First-principles data

* AlW₃ (space group No. 225): MACE-MPA-0 (machine-learned potential) formation energy 0.12 eV/atom
* As₄S₄TeSe (space group No. 44), +1.5% strain applied along the [100] axis: rev-vdW-DF2 cell volume per atom 27.3 Å3/atom
* InAlB₂N₄ (space group No. 6): DFT-PBE average In-site bond length (4 nearest neighbors) 2.135 Å
* Sc3NiC4 (space group Immm): DFT (LDA) formation energy -0.57 eV/atom
* Mo4S3Se3Te2 (space group P3m1), +1.6% biaxial strain in the (0001) plane: PET-OMat-S+D3(BJ) (machine-learned potential) cell volume per atom 20.3 Å3/atom
* CdCl2 (space group R-3m), +1.5% uniaxial strain along [1-100], other dimensions held: HSE06@PBE calculated VBM–CBM gap 4.67 eV [measured: unstrained CdCl2 (R-3m): band gap = 6.4 eV (single crystal, near-normal-incidence reflectance)]
* Fe₂Co₃Ni₃ (space group No. 115), (001) plane strained biaxially by -0.5%: MEAM (force field) cell volume per atom 11.2 Å3/atom
* InCrO3 (space group Pna21), +0.8% biaxial strain in the (100) plane: PW91 effective mass of electrons 0.35 m₀
* PtAuIn₄ (space group No. 166), (0001) plane strained biaxially by +1.5%: DFT-PBE cell volume per atom 24.1 Å3/atom
* Ca₃HfTi₂O₉ (space group No. 164): DFT-PBEsol hole effective mass (harmonic mean over directions) 1.268 m₀
* SnBi (space group No. 119), (100) plane strained biaxially by +1.2%: DFT-PBEsol cell volume per atom 30.0 Å3/atom
* lead metaantimonate (PbSb₂O₆) (space group No. 162): DFT-PBEsol cell volume per atom 14.7 Å3/atom [measured: volume = 14.49 Å³/atom (diffraction)]
* TiW (space group No. 65), +3.6% strain applied along the [001] axis: DFT-PBE maximum first-shell bond length around titanium 2.803 Å, average lateral strain -1.026 %
* Cs₂LiInI₆ (space group No. 123), external pressure of 1 GPa: DFT-PBE calculated VBM–CBM gap 0.00 eV
* Pd₂PBr (space group No. 187): rev-vdW-DF2 (remark: doubtful) cell volume per atom 21.3 Å3/atom
* tungsten(VI) sulfide (WS₃) (space group No. 221), (111) plane strained biaxially by +1.2%: DFT-PBEsol (remark: without LO-TO splitting) highest Γ-point phonon frequency 374 cm-1
* rutile hafnium(IV) oxide: DFT-r2SCAN (remark: doubtful) minimum optical phonon frequency ω_min at the Γ point (imaginary modes negative) 96.42 cm-1
* La₂ScLuO₆ (space group No. 6): DFT-r2SCAN (remark: doubtful) hole effective mass (harmonic mean over directions) 2.646 m₀
* AgHgAsS₃ (space group No. 9), (001) plane strained biaxially by -1%: HSE06@PBE calculated VBM–CBM gap 2.04 eV [measured: unstrained AgHgAsS3 (Cc): optical gap = 1.9 eV (at an unstated temperature)]
* Cs2SnBr2I4 (space group Imm2), +1.6% uniaxial strain along [001]: HSE06@PBE calculated VBM–CBM gap 1.24 eV [measured: Cs2SnBr2I4 (alloy, Fm-3m): band gap = 1.4 eV (film, from diffuse reflectance spectra)]
* cubic monostrontium ruthenate (space group No. 221): RPBE net magnetic moment μ 0.38 Bohr magnetons per atom [measured: SrRuO3 (orthorhombic): saturation moment per atom = 0.28 μB (low temperature)]
* Zr₄Cu₄HgGe (space group No. 65), (010) plane strained biaxially by -0.5%: SevenNet-0 (machine-learned potential) energy difference ΔE with respect to the unstrained lattice 0.409 meV atom⁻¹, average in-plane stress (tensile positive) -0.756 GPa
* Cd₃S₂Se (space group No. 156), (101̄0) plane strained biaxially by -1%: DFT-PBEsol cell volume per atom 25.5 Å3/atom
* Zn₃SSe₂ (space group No. 36): MACE-MPA-0 (machine-learned potential) cell volume per atom 22.6 Å3/atom
* Si₁₁GeN₁₆ (space group No. 1), -1% strain applied along the [001] axis: DFT-r2SCAN cell volume per atom 10.5 Å3/atom
* CaMgOS (space group No. 160): DFT-PBEsol cell volume per atom 15.5 Å3/atom
* Pb₂CaI₆ (space group No. 156): DFT-PBEsol (remark: doubtful: it includes the strain energy of another functional's geometry) formation energy -1.16 eV/atom
* HfTaC2 (space group P4/mmm): DFT-PBE calculated VBM–CBM gap 0.00 eV
* Mo₄SSeTe₆ (space group No. 156): r2SCAN+rVV10 formation energy -0.42 eV/atom
* PtAl₃ (space group No. 10): DFT-PBE cell volume per atom 16.8 Å3/atom
* scandium orthoniobate (ScNbO₄) (space group No. 65), shear strain of +3.6% between the [100] and [001] directions: DFT-r2SCAN mean nearest-neighbour (NN) spacing 1.993 Å, shortest Nb nearest-neighbour distance 1.952 Å, maximum first-shell bond length around niobium 2.021 Å
* Sr₂HfTiO₆ (space group No. 38): DFT (LDA) a 7.858 Å, b-axis length 5.644 Å, unit-cell edge length c 5.681 Å, D_calc 6.559 g/cm³, mean nearest-neighbour (NN) spacing 2.058 Å